Simulation summary

Compound & Symmetry & System & Functional & Remark & Result & lab value \\
\hline
hexagonal TiBeC & P6$_3$/mmc & - & phonons alone in r2SCAN, at 300 K & - & electronic mean free path ℓ at room temperature calculated with r²SCAN 22.8 nm & - \\
monoclinic PbAuF$_5$ & C2/c & - & DFT-HSE06 & - & calculated bandgap energy 2.72 eV & - \\
BiTeF & P4/nmm & (102) surface & DFT-r2SCAN & perhaps lowered by a distortion & surface energy 0.17 J m-2 & - \\
orthorhombic TiWO$_4$ & Cmmm & (130) facet & r2SCAN+rVV10 & - & surface energy 1.44 J m-2 & - \\
tetragonal NaLiCa$_4$Sb$_2$O$_2$ & P4/mmm & - & G0W0@r2SCAN (with r2SCAN's spin-orbit coupling added) & - & calculated minimum direct band gap (G0W0+SOC) 1.75 eV; calculated G₀W₀+SOC gap difference E$_g$(direct) − E$_g$(fundamental) 0.00 eV & - \\
tetragonal HgIn$_2$Te$_4$ & P$\bar{4}$2m & temperature: 300, mass of: Hg, mass: 89.2 & Boltzmann equation in r2SCAN+rVV10, with Hg's mass set to 89.2 & - & relative coherence contribution to the lattice thermal conductivity at room temperature (BTE, r2SCAN, one element's mass changed) 2.93 %; relative weight of four-phonon processes in the scattering of heat-conducting phonons at room temperature after changing the mass of one atomic species (r2SCAN Boltzmann transport) 19.8 %; phonon mean free path at 50% cumulative lattice thermal conductivity at room temperature (BTE, r2SCAN, one element's mass changed) 35.5 nm; lattice thermal conductivity along the a axis at room temperature from the Boltzmann transport equation in r2SCAN with the atomic mass of one element changed 2.49 W/mK; b-direction κ$_{ph}$ at room temperature from the Peierls–Boltzmann equation at the r²SCAN level, with one element assigned a different atomic mass 2.49 W/mK; lattice thermal conductivity along the c axis at room temperature (BTE, r2SCAN, one element's mass modified) 1.81 W/mK & - \\
cubic ordered Mg$_{0.5}$Cd$_{0.5}$Ag$_3$ & Fm$\bar{3}$m & spin-orbit: if heavy & phonons alone in r2SCAN, at 300 K & - & electron-phonon resistivity ρ$_e$-ph at room temperature 3.37 micro-ohm cm; electron mean free path λ at room temperature (r2SCAN, with any SOC correction) 32.5 nm & - \\
hexagonal chromium nitride & P6$_3$/mmc & - & DFT-r2SCAN & - & crystallographic density D$_x$ 6.20 g/cc; formation energy ΔE$_{cp}$ relative to the most competing phases 22 meV/atom; cohesion energy 4.98 eV/atom & CrN (cubic, Fm-3m): density = 6.14 g/cm³ (theoretical); CrN (rock-salt, Fm-3m): cohesive energy = 5.15 eV per atom \\
tetragonal Sc$_2$TcCu & P4/mmm & - & DFT-r2SCAN & - & B$_0$ 108 GPa & - \\
Mo3O6F2 & P2/m & - & DFT-r2SCAN & - & formation energy from the elements -2.21 eV/atom & - \\
rhombohedral silver orthoborate & R32 & - & r2SCAN+rVV10 & - & calculated bandgap energy 0.00 eV & - \\
HfZr2Pd3Pt6 & P4/mmm & - & DFT-r2SCAN & - & average volume per atom 16.1 Å3/atom & - \\
rhombohedral Ti$_4$Ge$_2$N$_7$ & R$\bar{3}$m & - & r2SCAN+rVV10, for the best-conducting or the mean polarisation & - & energy of the lowest-lying plasmon mode for the most conducting or the mean polarization 1.87 eV & - \\
trigonal ScInSb$_2$B$_3$N$_3$Te$_6$ & P3 & - & rev-vdW-DF2 & - & formation energy from the elements -0.75 eV/atom & - \\
cubic CaNi$_8$F$_{24}$ & Pm$\bar{3}$ & - & DFT-r2SCAN & - & formation energy from the elements -2.19 eV/atom & - \\
rhombohedral KScS$_2$ & R$\bar{3}$m & - & DFT-HSE06 & - & calculated min. direct gap 3.72 eV & - \\
monazite-type thorium silicate & - & - & DFT-r2SCAN & - & B$_0$ 164 GPa & - \\
cubic Au$_4$Al$_3$ & Im$\bar{3}$m & - & DFT-PBEsol & - & net spin moment 0.00 μB per atom & - \\
tetragonal AgHg$_2$AlTe$_4$ & I$\bar{4}$ & - & DFT-r2SCAN & - & average volume per atom 33.0 Å3/atom & - \\
hexagonal scandium monosulfide & P$\bar{6}$m2 & (10$\bar{1}$1) facet & DFT-r2SCAN & - & surface energy 0.89 J m-2 & - \\
orthorhombic Sr$_2$NiIr$_2$ & Immm & - & DFT-r2SCAN & - & average volume per atom 21.8 Å3/atom & - \\
tetragonal FeGa & P4/mmm & (100) facet & DFT-r2SCAN & - & electron work function 4.05 eV & - \\
tetragonal KBa$_3$Ti$_2$Nb$_2$O$_{12}$ & P$\bar{4}$m2 & - & DFT-r2SCAN & - & calculated bandgap energy 0.00 eV & - \\
rhombohedral GST124 & - & - & DFT-r2SCAN & - & net spin moment 0.00 μB per atom & - \\
triclinic Gd$_3$Y$_{13}$O$_{24}$ & P1 & (111) facet & DFT-r2SCAN & - & surface energy 1.07 J m-2 & - \\
Zn2FeF6 & C2/m & temperature: 300 & r2SCAN+U & without scattering by spins & largest eigenvalue of κ$_{lat}$ (r2SCAN+U, phonon BTE, T = 300 K) 6.87 W/mK; average lattice thermal conductivity of the isotopically pure crystal at room temperature (BTE, r2SCAN+U) 4.51 W/mK; r2SCAN+U phonon thermal conductivity in the a direction at room temperature from Boltzmann transport theory 3.57 W/mK; κ$_{lat}$,b (300 K, BTE, r²SCAN+U) 6.87 W/mK; c-axis lattice thermal conductivity at room temperature from the Boltzmann transport equation with r2SCAN+U 3.19 W/mK & - \\
monoclinic Cs$_3$SrBiZrTe$_3$ & P2$_1$ & - & DFT-r2SCAN & - & lattice thermal conductivity along the a axis at room temperature from the Boltzmann transport equation with r2SCAN 0.28 W/mK; BTE-calculated b-direction phonon thermal conductivity κ$_{ph}$ at room temperature in r2SCAN 0.29 W/mK; lattice thermal conductivity along the c axis at room temperature (BTE, r2SCAN) 0.28 W/mK; phonon mean free path at 50% cumulative lattice thermal conductivity at room temperature (BTE, r2SCAN) 11.6 nm; average lattice thermal conductivity κ$_L$ at room temperature without isotope scattering (Boltzmann transport equation, r2SCAN) 0.28 W/mK; τ$_{4ph}$⁻¹/τ$_{tot}$⁻¹ for heat-carrying modes (r2SCAN-BTE, T = 300 K) 13.6 % & - \\
monoclinic PbSnW$_2$O$_8$ & P2$_1$ & - & DFT-HSE06 & - & calculated min. direct gap 4.69 eV; bandgap calculated with spin–orbit coupling (SOC) 4.21 eV & - \\
cubic MnOs & Pm$\bar{3}$m & - & DFT-r2SCAN & the magnetic order is undecided & net spin moment 1.51 μB per atom & - \\
tetragonal zinc sulphide & P4$_2$/mnm & - & DFT-HSE06 & - & average volume per atom 21.0 Å3/atom & ZnS (P63mc): volume = 19.81 Å³/atom (diffraction) \\
LaGa2AlN4 & P3121 & - & DFT-r2SCAN & - & average volume per atom 12.8 Å3/atom & - \\
NiPd(BO3)2 & R-3 & - & r2SCAN+U & - & B$_0$ 181 GPa & - \\